crystal & space group & functional & remark & E$_{form}$ [eV atom⁻¹] & observed \\
\hline
VNiSi & P6$_{3}$/mmc & AM05 & doubtful: it includes the strain energy of another functional's geometry & -0.60 & - \\
In$_{4}$AlAs$_{2}$Bi$_{3}$ & Imm2 & r2SCAN & - & -0.17 & - \\
In$_{4}$Ga$_{2}$As$_{3}$PSb$_{2}$ & P1 & PBEsol & - & -0.16 & - \\
NbTa$_{2}$W$_{3}$ & Amm2 & AM05 & doubtful: it includes the strain energy of another functional's geometry & -0.06 & - \\
In2GaAsP2 & I-4m2 & PET-MAD-S 1.6 (machine-learned potential) & - & -0.39 & - \\
CsRbMg2Bi2 & P4mm & HSE06 & - & -0.58 & - \\
HfTaW & Imma & MS1 & - & -0.08 & - \\
TaCu$_{2}$Ga$_{3}$ & P4/mmm & HSE06 & doubtful: it includes the strain energy of another functional's geometry & -0.08 & - \\
KRbGa$_{2}$F$_{6}$ & P1 & PBEsol+D3(BJ) & doubtful: it includes the strain energy of another functional's geometry & -2.55 & - \\
IrRhAl$_{2}$ & Cmme & r²SCAN+D3(BJ) & - & -0.79 & - \\
NbRh$_{2}$Pt & P4/mmm & TM & - & -0.61 & - \\
ordered Hf$_{0.5}$Zr$_{0.5}$Au$_{4}$ & P4/m & r²SCAN+rVV10 & - & -0.45 & - \\
Hf$_{2}$Ir & I4/mcm & vdW-DF3-opt1 & doubtful: it includes the strain energy of another functional's geometry & -0.70 & - \\
Cs2K2ZnBiP & R3m & LDA & - & -0.40 & - \\
TaNb$_{3}$SbN$_{3}$ & Cm & r2SCAN & - & -0.67 & - \\
Rb2TeBr4I2 & C2/m & optB86b-vdW & doubtful: it includes the strain energy of another functional's geometry & -1.27 & - \\
NiCr$_{2}$SnO$_{6}$ & R3 & HSE06 & - & -1.94 & - \\
MgZn$_{2}$Te$_{3}$ & C222$_{1}$ & r2SCAN & - & -0.72 & - \\
La$_{3}$Y$_{3}$Mg$_{2}$InAl$_{3}$ & Imm2 & PET-OMat-S (machine-learned potential) & - & -0.33 & - \\
IrCuAl$_{4}$ & C2/m & optB88-vdW & - & -0.38 & - \\
AuHg$_{2}$InTe$_{4}$ & I-42m & LDA & - & -0.15 & - \\
RbICl$_{2}$ & P6$_{3}$/mmc & MACE-MPA-0 (machine-learned potential) & - & -1.26 & RbICl2 (Pnma): formation enthalpy = -491.3 kJ/mol (powder, reaction calorimetry with aqueous silver nitrate) \\
RuIn$_{3}$ & P4$_{2}$/mnm & r2SCAN & - & -0.24 & - \\
TiAu$_{2}$Cu & P4/mmm & r2SCAN & - & -0.29 & - \\
Cd$_{6}$S$_{5}$Se & R3m & r2SCAN & - & -0.81 & - \\
BaY2O4 & Fd-3m & PBEsol & - & -3.36 & - \\
MoPd$_{2}$ & I4/mmm & PBEsol & - & 0.03 & - \\
VAg & P4/nmm & HSE06 & - & 0.26 & - \\
CaZn2In & P4/mmm & vdW-DF-cx & - & -0.14 & - \\
YIn$_{4}$As$_{5}$ & I-4m2 & optB86b-vdW & doubtful: it includes the strain energy of another functional's geometry & -0.31 & - \\
α-RbN$_{3}$ & - & PET-OMat-S+D3(BJ) (machine-learned potential) & - & -0.32 & formation enthalpy = -0.42 kJ/mol (298 K) \\
InAl$_{4}$N$_{2}$As$_{3}$ & R3m & r2SCAN & - & -0.49 & - \\